Crystal & Space group & Case & Theory & Remark & Result & measured \\
\hline
monoclinic Na$_2$H$_2$PCl & Pm & - & DFT-PBE & - & E$_{form}$ -0.61 eV/atom & - \\
Ag3In3SnSb & Pm & - & PET-OMAD-S (machine-learned potential) & - & lowest zone-centre optic mode frequency (negative when imaginary) 41.88 1/cm & - \\
hexagonal CsLiO & P6$_3$/mmc & - & SCAN & - & average volume per atom 17.5 A^3/atom & - \\
monoclinic ReTcB$_4$ & C2/m & - & DFT-PBEsol & - & lattice parameter a 15.70 Å; b lattice parameter 2.885 Å; cell parameter along the c axis 4.998 Å; crystal density 10.14 g/cc; mean nearest-neighbour distance 1.946 Å; conventional unit-cell parameter β 108.6 degrees & - \\
monoclinic Ru$_3$Al$_4$ & Cm & - & DFT (r2SCAN) & doubtful: it includes the strain energy of another functional's geometry & E$_{form}$ -0.46 eV/atom & - \\
MoP & P-6m2 & at 2.5 GPa & DFT-PBE & - & DOS within ~0.2 eV of E$_F$ 0.371 states/eV per atom; average Fermi velocity 6.520 10⁵ m/s & - \\
orthorhombic Sr$_2$V$_3$Ag$_2$O$_{10}$ & Fmm2 & - & PBE+U & - & net magnetization 0.06 μB/atom & - \\
ZrSnSe$_4$ & - & free-standing 2D crystal, on the lattice of TiSnSe4 & DFT-PBEsol & - & DOS within ~0.2 eV of E$_F$ 0.187 states/eV per atom & - \\
monoclinic MnAu & C2/m & -1.5% biaxial strain in the (100) plane, other dimensions held & rSCAN & - & net magnetization 0.00 μB/atom & - \\
calcite-type VBO3 & R-3c & - & hybrid DFT (HSE06) & - & largest single-site spin moment (m$_{max}$) 1.606 μB & - \\
anatase TiO$_2$ & - & - & DFT-PBE & - & calculated energy band gap 2.12 eV & band gap = 3.21 eV (anatase) \\
tetragonal LaNbSe$_4$ & P-4m2 & at 4.5 GPa & DFT-PBEsol & - & lattice parameter a 4.523 Å; cell parameter along the c axis 6.932 Å; crystal density 6.415 g/cc; mean nearest-neighbour distance 2.716 Å; shortest Se–X distance (X in the first shell) 2.584 Å; distance from Se to its farthest first-shell neighbor 3.234 Å & - \\
tetragonal SrHfO$_3$ & I4/mcm & -1.5% biaxial strain in the (001) plane & DFT-PBEsol & - & calculated lowest direct band-gap energy E$_{dir}$ 4.048 eV & SrHfO3 (Pnma): band gap = 6.1 eV (film, spectroscopic ellipsometry) \\
monoclinic CoNbO$_2$S$_2$ & Pm & at 8 GPa & SevenNet-l3i5 (machine-learned potential) & - & average volume per atom 13.7 A^3/atom & - \\
B2 NiMn & Pm-3m & at 16 GPa & DFT-PBE & - & net magnetization 2.14 μB/atom & - \\
CsRbBi2F8 & P2/m & - & DFT-PBEsol & - & average volume per atom 18.9 A^3/atom & - \\
Hf3S4Se2 & P-3m1 & P-3m1 order with 33% unlike pairs & PBE+D3(BJ) & - & E$_{form}$ -1.57 eV/atom & - \\
AlN & - & free-standing 2D crystal & DFT-PBEsol & - & calculated lowest direct band-gap energy E$_{dir}$ 3.655 eV & - \\
trigonal IrCo$_2$Ni & P3m1 & - & MACE-MPA-0 (machine-learned potential) & without LO-TO splitting & highest optical phonon frequency at Γ 239 1/cm & - \\
Ba3O2Te & I4/mmm & - & DFT-PBEsol & - & lowest zone-centre optic mode frequency (negative when imaginary) -141.7 1/cm & - \\
orthorhombic Na$_4$TiP$_2$O$_9$ & Cmme & - & PET-OMAD-S (machine-learned potential) & - & average volume per atom 13.0 A^3/atom & - \\
orthorhombic Ba$_2$BiTaO$_6$ & Pmm2 & - & DFT-PBEsol & - & average volume per atom 17.5 A^3/atom & - \\
tetragonal Cu$_6$InSn & P4/mmm & -1% biaxial strain in the (001) plane & DFT-PBE & - & lattice parameter a 3.831 Å; cell parameter along the c axis 7.852 Å; crystal density 8.861 g/cc; mean nearest-neighbour distance 2.709 Å; shortest Sn–X distance (X in the first shell) 2.709 Å; distance from Sn to its farthest first-shell neighbor 2.739 Å & - \\
rhombohedral Sc$_5$Ga$_2$N$_7$ & R-3m & - & MACE-MPA-0 (machine-learned potential) & - & lowest zone-centre optic mode frequency (negative when imaginary) 74.06 1/cm & - \\